F₃FrTl [Fm-3m] / DFT-r2SCAN / atomic volume 22.3 Å³ per atom
CrMnV₂ [P4/mmm] / DFT-r2SCAN / atomic volume 12.7 Å³ per atom
AgAlPd₆ [P4/mmm] / DFT-r2SCAN / atomic volume 15.0 Å³ per atom
B₄FeU [Pbam] / DFT-r2SCAN / atomic volume 9.6 Å³ per atom
As₄MgPd₃Sr₂ [P-4m2] / DFT-r2SCAN / atomic volume 20.6 Å³ per atom
InNiPaS₃ [Cmcm] / DFT-r2SCAN / atomic volume 22.7 Å³ per atom
C₄H₂Ag₂O₄ [P2₁/c] / r²SCAN+rVV10 / atomic volume 10.7 Å³ per atom [experimental value: volume = 11.26 Å³/atom (293 K, diffraction)]
La₄Te₃ [I-43d] / r²SCAN+rVV10 / atomic volume 31.5 Å³ per atom
C₂CsNa₂O₆ [C2/m] / DFT-r2SCAN / atomic volume 15.2 Å³ per atom
O₁₂P₄Sn [C2/c] / DFT-r2SCAN / atomic volume 11.9 Å³ per atom
Nd2Cu2O5 [Pbam] / r²SCAN+U / atomic volume 12.0 Å³ per atom
Pd12Cu6Au [R-3] / DFT-r2SCAN / atomic volume 14.1 Å³ per atom